Simulation summary

According to Tersoff (force field), β-carborundum (+2% biaxial strain in the (001) plane) (remark: without LO-TO splitting) has a maximum zone-center phonon frequency (no LO-TO splitting) of 962 1/cm. Measurements on unstrained SiC (3C (zinc blende), F-43m) find a highest zone-centre phonon of 797.5 cm⁻¹ (292 K, FTIR reflectance). According to DFT-PBE, rhombohedral EuSrSeTe (R3m, rhombohedral) (-1.5% uniaxial strain along [0001]) has an average Fermi velocity of 1.257 10⁵ m/s, a largest single-site spin moment (m<sub>max</sub>) of 6.613 μ_B, a strain energy of 1.206 meV atom⁻¹ and a uniaxial stress (tension positive) of -0.705 GPa. At the DFT (LDA) level, monoclinic InNbP<sub>2</sub>Br<sub>2</sub> (P2/m, monoclinic) (remark: doubtful) shows a mean density of states in a window of roughly ±0.2 eV centred on E<sub>F</sub> of 0.509 states/eV per atom. According to DFT-PBEsol, La2NiSi6 (Amm2) (on the lattice of La2PtSi6) has a computed energy gap of 0.00 eV. At the DFT-PBE level, orthorhombic Ge<sub>3</sub>SSe<sub>2</sub> (Immm, orthorhombic) shows an E<sub>form</sub> of -0.21 eV per atom. At the PBE0@PBE level, Cd6Se5Te (R3) shows a computed energy gap of 2.20 eV. According to DFT-PBE, rhombohedral sodium lutetium sulfide (NaLuS<sub>2</sub>) (R-3m, rhombohedral) (+2.4% shear strain between [1-100] and [11-20]) (remark: without LO-TO splitting) has a maximum zone-center phonon frequency (no LO-TO splitting) of 278 1/cm. According to DFT-PBE, Ni4Al2BiSb (Pm) has a mean density of states in a window of roughly ±0.2 eV centred on E<sub>F</sub> of 0.403 states/eV per atom. At the PET-OMat-S (machine-learned potential) level, monoclinic FeCo<sub>2</sub>NiB<sub>2</sub> (Cm, monoclinic) (+1% biaxial strain in the (010) plane) shows a strain energy of 2.297 meV atom⁻¹ and an average in-plane stress (σ<sub>xx</sub> + σ<sub>yy</sub>)/2 (tensile > 0) of 4.091 GPa. At the HSE06@PBE level, tetragonal calcium diiodide (CaI<sub>2</sub>) (P4<sub>2</sub>/mnm, tetragonal) shows a computed smallest valence-to-conduction band gap at the same k-point of 4.585 eV. According to DFT (LDA), TaTiSi2 (Pmmm) has a mean density of states in a window of roughly ±0.2 eV centred on E<sub>F</sub> of 0.555 states/eV per atom and an average Fermi velocity of 4.943 10⁵ m/s. At the MACE-MPA-0 (machine-learned potential) level, hexagonal Co<sub>2</sub>Pt<sub>2</sub>TiGe (P-6m2, hexagonal) shows an E<sub>form</sub> of -0.31 eV per atom. At the DFT-PBEsol level, rhombohedral SrPbF<sub>4</sub> (R-3m, rhombohedral) shows a computed energy gap of 4.54 eV. According to HSE06@PBE, monoclinic GeS<sub>2</sub>O<sub>6</sub> (P2<sub>1</sub>/c, monoclinic) (on the lattice of GeSe2O6) has a computed smallest valence-to-conduction band gap at the same k-point of 4.059 eV. At the LAK level, B2 NdCd (+2% biaxial strain in the (110) plane) shows a cell volume per atom of 33.9 Å^3/atom. At the revPBE level, TlNaCl2 (P4/mmm) shows a m<sub>e</sub>* of 0.60 m_0. At the DFT-r2SCAN level, monoclinic LuAlGa<sub>2</sub>O<sub>6</sub> (Cm, monoclinic) shows a cell volume per atom of 11.8 Å^3/atom. According to DFT (LDA), hexagonal K<sub>6</sub>ZnS<sub>4</sub> (P6<sub>3</sub>mc, hexagonal) (-0.75% uniaxial strain along [11-20]) has a m<sub>e</sub>* of 0.33 m_0. According to DFT (LDA), cubic ReO3 (Pm-3m) (+1% uniaxial strain along [001]) (remark: doubtful) has a mean density of states in a window of roughly ±0.2 eV centred on E<sub>F</sub> of 0.207 states/eV per atom. According to DFT (LDA), half-Heusler ScNiSb has a lowest zone-center optical phonon frequency (negative if imaginary) of 210.8 1/cm. According to DFT-PBEsol, GaAl2Sb3 (P3m1) has an E<sub>form</sub> of -0.11 eV per atom. At the PBE+D2 level, CdCu2O3 (Cm) (remark: doubtful: it includes the strain energy of another functional's geometry) shows an E<sub>form</sub> of -0.59 eV per atom. According to GFN1-xTB (tight binding), monoclinic ordered Ga<sub>0.75</sub>Al<sub>0.25</sub>As (Cm, monoclinic) has a lowest zone-center optical phonon frequency (negative if imaginary) of 45.09 1/cm. According to PW91, rhombohedral ordered In<sub>0.4</sub>Al<sub>0.6</sub>P<sub>0.2</sub>Sb<sub>0.8</sub> (R3m, rhombohedral) (on the lattice of In2Ga3PSb4) (remark: doubtful) has a mean density of states in a window of roughly ±0.2 eV centred on E<sub>F</sub> of 0.037 states/eV per atom.